Simulation summary

compound, symmetry, experiment, theory, volume [Å³ per atom]
HRhSe2, Pmn21, -, DFT-LDA, 17
carbon dioxide, #205, "volume = 14.82 Å³/atom (150 K, diffraction)", DFT-LDA, 12